Computed values

According to HSEsol, Tb4GaSbS9 [Aea2] has a formation energy of -1.8 eV/atom. According to r2SCAN-L, alpha-GeS has a formation energy of -0.3 eV/atom. When GeS (Pnma) is measured, the formation enthalpy is -69 kJ/mol (orthorhombic). According to r2SCAN+D3, full-Heusler SnMnCo₂ has a formation energy of -0.2 eV/atom. When SnMnCo2 (Fm-3m) is measured, the formation enthalpy is -62.41 kJ/mol, or -0.1617 eV/atom (powder, 298 K, high-temperature direct synthesis calorimetry). According to r2SCAN+D3, Rh2FeSn [I4/mmm] has a formation energy of -0.4 eV/atom. According to revPBE+D3, VGdO₄ [I4₁/amd] has a formation energy of -2.9 eV/atom. According to LAK, AuHf₂ [I4/mmm] has a formation energy of -0.4 eV/atom. According to vdW-DF3-opt2, beta-PbO2 [P42/mnm] has a formation energy of -0.9 eV/atom. In experiments on it, the formation enthalpy is -277 kJ/mol (tetragonal). According to r2SCAN+D4, PbVO₅SeF [Pbca] has a formation energy of -1.9 eV/atom. According to r2SCAN+D4, ZrIrSn [P-62c] has a formation energy of -0.8 eV/atom. According to revPBE, rock-salt ZrC [Fm-3m] has a formation energy of -0.8 eV/atom. As measured, ZrC (Fm-3m) has a formation enthalpy of -47.8 kcal/mol. At the MACE-MPA-0 (a learned potential that was trained on PBE), at its own relaxed structure and not DFT's level, AgZr₂ [I4/mmm] shows a formation energy of -0.1 eV/atom. At the vdW-DF3-opt2 level, Co₃YB₂ [P6/mmm] shows a formation energy of -0.5 eV/atom.